First-principles data

ordered TiGe<sub>0.5</sub>Si<sub>1.5</sub> (space group C2, monoclinic), under biaxial strain of -4.5% in the (001) plane, other dimensions fixed by PBE => electronic density of states near the Fermi level (within about 0.2 eV) 0.363 states/eV per atom
cubic potassium chromium trifluoride by PBE => electronic density of states near the Fermi level (within about 0.2 eV) 0.188 states/eV per atom, spin polarisation of the electronic states near the Fermi level 100 %, largest single-site spin moment (m<sub>max</sub>) 4.063 μB; vs experiment: KCrF3 (C2/m): ordered moment 3.34 μB (for Cr, at 10 K, by neutron diffraction, on a polycrystal)
Y2PTe2S (space group P-3m1) by r2SCAN => electronic density of states near the Fermi level (within about 0.2 eV) 0.911 states/eV per atom
SnKAs (space group P6<sub>3</sub>/mmc, hexagonal) by r2SCAN (remark: doubtful) => electronic density of states near the Fermi level (within about 0.2 eV) 0.509 states/eV per atom
ordered W<sub>0.5</sub>Mo<sub>0.5</sub>N (space group P6<sub>3</sub>/mmc, hexagonal), ε<sub>biax</sub> = +1.6% in the (0001) plane by rSCAN => electronic density of states near the Fermi level (within about 0.2 eV) 0.352 states/eV per atom
RuFe2Ni (space group P4/mmm), +3% uniaxial strain along [001] by PBE => electronic density of states near the Fermi level (within about 0.2 eV) 1.463 states/eV per atom, mean magnitude of the group velocity on the Fermi surface 2.016 10⁵ m/s, spin polarisation of the electronic states near the Fermi level -18.22 %, largest single-site spin moment (m<sub>max</sub>) 2.383 μB
AlCoFe<sub>2</sub> (space group P4/mmm, tetragonal) by LAK => electronic density of states near the Fermi level (within about 0.2 eV) 0.781 states/eV per atom, mean magnitude of the group velocity on the Fermi surface 2.945 10⁵ m/s, spin polarisation of the electronic states near the Fermi level -64.35 %, largest single-site spin moment (m<sub>max</sub>) 2.635 μB
ordered W<sub>0.25</sub>Mo<sub>0.75</sub>N (space group C2/m, monoclinic), ε<sub>biax</sub> = -1.2% in the (100) plane by PBEsol => electronic density of states near the Fermi level (within about 0.2 eV) 0.452 states/eV per atom, energy difference ΔE with respect to the unstrained lattice 6.907 meV/atom, average in-plane stress (σ<sub>xx</sub> + σ<sub>yy</sub>)/2 (tensile > 0) -9.034 GPa
Sn<sub>4</sub>Ir (space group Ccce, orthorhombic), ε<sub>biax</sub> = -1.5% in the (001) plane by PBEsol (remark: doubtful) => electronic density of states near the Fermi level (within about 0.2 eV) 0.447 states/eV per atom, energy difference ΔE with respect to the unstrained lattice 5.168 meV/atom
NiSb2 (space group Pnnm), -1.2% biaxial strain in the (001) plane by PBEsol => electronic density of states near the Fermi level (within about 0.2 eV) 0.422 states/eV per atom
GaInAs2 (space group C2/m) by r2SCAN => electronic density of states near the Fermi level (within about 0.2 eV) 0.553 states/eV per atom, mean magnitude of the group velocity on the Fermi surface 7.211 10⁵ m/s
MoTiN<sub>2</sub> (space group P-6m2, hexagonal) by r2SCAN => electronic density of states near the Fermi level (within about 0.2 eV) 0.558 states/eV per atom, mean magnitude of the group velocity on the Fermi surface 2.619 10⁵ m/s